Calculated properties

r2SCAN meta-GGA gives Sc3Bi2S [Immm] a density of states within about 0.2 eV of the Fermi level of 0.409 states/eV per atom. rigid-ion Morse (force field) gives Mg2SnO4 [Pbam] an energy relative to the Fd-3m structure of -95.16 meV/atom. r2SCAN+D4 predicts that RbNaAuBi [Ama2] (remark: doubtful) has a mean electronic relative permittivity of 9.573 and a long-wavelength refractive index (mean over directions) of 3.094. PET-OMat-S (machine-learned potential) predicts that B3Al2As4Sb [R3m] has a formation energy of 0.06 eV/atom. PET-OMAD-S (machine-learned potential) gives SrAg2Te2 [I4/mmm] a formation energy of -0.66 eV/atom. PET-MAD-S 1.6 (machine-learned potential) gives ordered W0.25Mo0.75 [Cmmm] a formation energy of 0.00 eV/atom. DFT (PBEsol) predicts that Li2MgPbSe4 [I-4] has an elastic constant C13 of 27.68 GPa, an elastic constant C33 of 41.85 GPa, an elastic constant C44 of 16.98 GPa, a Poisson's ratio (Hill average) of 0.342, a longitudinal speed of sound in a polycrystal of 3.167 km/s and a transverse speed of sound in a polycrystal of 1.552 km/s. DFT (PBEsol) predicts that Sr2CaSbBr2Cl [P4/mmm] has a bulk modulus of 30 GPa. PET-MAD-S 1.6 (machine-learned potential) predicts that MgIn2GeN4 [I-4] has a formation energy of -0.40 eV/atom. vdW-DF-C09 predicts that Sc2Se2Te [Immm] has a volume of 26.0 Å³/atom. DFT (PBEsol) gives BaCu2P2 [P4/nmm] a density of states within about 0.2 eV of the Fermi level of 0.384 states/eV per atom, a shear modulus (Hill average) of 51.45 GPa, a Young's modulus (Hill average) of 129.4 GPa, an elastic constant C11 of 143.4 GPa, an elastic constant C12 of 69.49 GPa and an elastic constant C13 of 62.02 GPa. DFT (PBEsol) predicts that HfPtPdAg [I-4m2] has a formation energy of -0.71 eV/atom. HSE06 hybrid DFT predicts that Al2Tl2TeSe3 [P3m1] (remark: doubtful) has a theoretical band gap of 0.21 eV. DFT-LDA predicts that Sn3Sb2 [P-3m1] has a density of states within about 0.2 eV of the Fermi level of 0.497 states/eV per atom. r2SCAN meta-GGA gives RuPtAgAl [F-43m] a formation energy of -0.17 eV/atom. r2SCAN meta-GGA predicts that SrCO3 [R3m] (+0.75% [0001] uniaxial strain) has a volume of 12.9 Å³/atom. In experiments on unstrained SrCO3 (Pnma), the volume is 12.84 Å³/atom (diffraction). r2SCAN+rVV10 predicts that WMoSSe3 [Pmn21] has a theoretical smallest direct gap of 1.360 eV. rev-vdW-DF2 predicts that CaAlGaSe4 [Ama2] (remark: doubtful) has a hole mass (harmonic mean over directions) of 0.608 m_e. EAM (force field) gives D022 TaAl3 a volume of 16.8 Å³/atom. Experiment gives it a volume of 15.75 Å³/atom (293 K, diffraction). DFT (PBEsol) predicts that Ag4SnSb [P4/mmm] has a density of states within about 0.2 eV of the Fermi level of 0.332 states/eV per atom. r2SCAN meta-GGA predicts that Cu2InScO4 [C2/m] (at the lattice parameters of Cu2InAlO4) has a mean distance to the nearest neighbour of 1.854 Å and a mean distance from the Sc site to its 6 nearest neighbours of 2.054 Å. DFT (PBEsol) gives NaMg2InSe3S [Cm] (remark: doubtful) a hole mass (harmonic mean over directions) of 0.614 m_e. PET-OMat-S (machine-learned potential) gives B2Ga2Al3P7 [R3m] (at the lattice parameters of B2Ga2Al3As7) a lowest optical phonon at the zone centre (negative if imaginary) of 52.90 cm⁻¹. DFT-LDA gives Sr2Ca2I3Br5 [Cm] (remark: doubtful: it includes the strain energy of another functional's geometry) an energy of mixing from SrCaI4 and SrCaBr4 in the P2/m structure of 2.590 meV/atom.